Calculated properties

cubic CuS (copper sulfide) (No. 225)
functional: SCAN
remark: doubtful: it includes the strain energy of another functional's geometry
energy relative to the P42/mmc phase: 42.92 meV atom⁻¹

monoclinic ordered GeS0.5Se0.5 (No. 12)
functional: MACE-MPA-0 (machine-learned potential)
E_f: -0.21 eV/atom

orthorhombic PtRu2GaAl2 intermetallic (No. 65), external pressure of 7.5 GPa
functional: DFT-PBE
calculated band gap Eg: 0.00 eV

trigonal Sn2SSe2Te (No. 156)
functional: DFT-r2SCAN
density of states within about 0.2 eV of the Fermi energy: 0.421 states/eV per atom

BaMnAsBi (I4/mmm)
functional: DFT-PBE
average volume per atom: 28.9 Å3/atom

Ga2Al2PSb3 (R3m)
functional: DFT-PBEsol
calculated band gap Eg: 0.00 eV

orthorhombic LaTaO4 (lanthanum tantalum oxide) (No. 36)
functional: MACE-MPA-0 (machine-learned potential)
E_f: -3.43 eV/atom

rhombohedral PbFe2TiO6 (lead iron titanium oxide) (No. 146)
functional: PBE+U
maximum site-projected spin moment: 4.136 μ_B

monoclinic ordered ReS0.5Se1.5 (No. 8)
functional: DFT-PBE
calculated band gap Eg: 0.00 eV

AgBiPCl, free-standing 2D crystal
functional: DFT-r2SCAN
remark: doubtful
CBM depth below vacuum: 3.46 eV

rhombohedral Pt3TeO6 (No. 146)
functional: CHGNet 0.3.0 (machine-learned potential)
remark: doubtful: it relaxed to a cell whose proportions differ from the given one's by over 8%
average volume per atom: 14.7 Å3/atom

tetragonal MgCl2 (magnesium chloride) (No. 136), under biaxial strain of +2% in the (001) plane
functional: SCAN
average volume per atom: 22.1 Å3/atom
expt.: unstrained MgCl2 (P-3m1): volume 22.68 Å³/atom (diffraction)

Mo3S4Te2, free-standing 2D crystal, -1.6% uniaxial strain along the shortest lattice vector
functional: PBE0@PBE
calculated minimum vertical band gap: 2.857 eV

orthorhombic In3P2Sb (No. 22)
functional: HSE06+D3(BJ)
calculated band gap Eg: 0.69 eV

TaSSe (R3m)
functional: rVV10
average volume per atom: 21.4 Å3/atom

orthorhombic Ag5PdSn2 intermetallic (No. 25)
functional: DFT-PBE
mass per unit volume: 9.752 g/cm3
mean nearest-neighbour distance: 2.904 angstrom
a-axis length: 4.783 angstrom
unit cell dimension b: 5.969 angstrom
lattice constant c: 5.268 angstrom
average distance from the Pd site to its 12 nearest neighbors: 2.974 angstrom

monoclinic ordered Hf0.5Zr0.5N (No. 12), +1.5% uniaxial strain parallel to [001]
functional: DFT-PBE
average volume per atom: 12.1 Å3/atom

tetragonal ordered Hf0.5Ti0.5O2 (No. 119), shear strain of +1.5% between the [110] and [001] directions
functional: rSCAN
remark: doubtful: the cells may differ in a second way, such as a distortion that only some of them made, so their differences needn't come from the stated change
effective mass of electrons: 1.05 m0

tetragonal BiOBr, +2.4% biaxial strain parallel to (001), zero out-of-plane strain
functional: HSE06@PBE
calculated minimum vertical band gap: 3.022 eV
expt.: unstrained BiOBr (P4/nmm): smallest direct gap 3.0 eV (293 K, optical absorption)

orthorhombic Co3Cu3Sn2 intermetallic (No. 25), -1.2% uniaxial strain parallel to [100]
functional: SevenNet-0 (machine-learned potential)
E_strain: 0.590 meV atom⁻¹
uniaxial stress (tension positive): -1.196 GPa

L12 Pd3Fe (No. 221)
functional: AM05
density of states within about 0.2 eV of the Fermi energy: 0.903 states/eV per atom
mean Fermi velocity ⟨vF⟩: 2.748 10⁵ m/s
spin polarization around the Fermi energy: -52.32 %
maximum site-projected spin moment: 3.261 μ_B
expt.: ordered moment 2.86 μB (Cu3Au type, for Fe)

trigonal Sr3GeS (No. 156)
functional: DFT-PBEsol
average volume per atom: 33.9 Å3/atom

LuGa3Te4 (I422)
functional: DFT-r2SCAN
E_f: -0.40 eV/atom

tetragonal Na2Ti2Sb2O (No. 139), +2.4% biaxial strain parallel to (001), zero out-of-plane strain
functional: DFT-PBEsol
magnetic moment: 0.07 μB per atom

hexagonal SiGe2C (No. 187)
functional: DFT-PBE
mass per unit volume: 4.772 g/cm3
mean nearest-neighbour distance: 2.122 angstrom
a-axis length: 3.034 angstrom
lattice constant c: 16.18 angstrom
average distance from the Si site to its 3 nearest neighbors: 1.858 angstrom

CoNi2Si6 (Immm), -1% biaxial strain in the (001) plane
functional: MACE-MPA-0 (machine-learned potential)
average volume per atom: 13.1 Å3/atom

Zr3TiO8 (I-42m), +1.5% biaxial strain in the (001) plane
functional: DFT-PBEsol
remark: doubtful
hole effective mass (harmonic mean over directions): 1.727 m0

hexagonal ZrSiC2 (No. 186), under biaxial strain of -0.75% in the (0001) plane
functional: PET-OMAD-S (machine-learned potential)
E_strain: 1.332 meV atom⁻¹
mean biaxial stress (tension positive): -2.123 GPa

α-V2O5
functional: PBE+U+D3(BJ)-ATM
remark: without LO-TO splitting
highest-frequency Γ mode without LO–TO splitting: 1030 1/cm
expt.: highest zone-centre phonon 996 cm⁻¹ (layered V2O5 (PDF 41-1426), powder, operando Raman spectroscopy)

cubic ZrSiO4 (No. 216)
functional: DFT-r2SCAN
remark: doubtful
hole effective mass (harmonic mean over directions): 2.121 m0

CsBaBr3 (Pnma)
functional: DFT-r2SCAN
mass per unit volume: 4.054 g/cm3
mean nearest-neighbour distance: 3.299 angstrom
a-axis length: 8.658 angstrom
unit cell dimension b: 5.010 angstrom
lattice constant c: 19.26 angstrom
average distance from the Ba site to its 6 nearest neighbors: 3.281 angstrom
expt.: CsBaBr3 (phase not stated): density 3.8 g/cm³ (single crystal, Eu-doped)

Pb3SnO4 (Pm), -2% biaxial strain in the (001) plane
functional: rev-vdW-DF2
a-axis length: 5.462 angstrom
unit cell dimension b: 4.582 angstrom
lattice constant c: 5.973 angstrom
mass per unit volume: 8.965 g/cm3
mean nearest-neighbour distance: 2.220 angstrom
minimum first-shell coordination distance d_min of O: 2.109 angstrom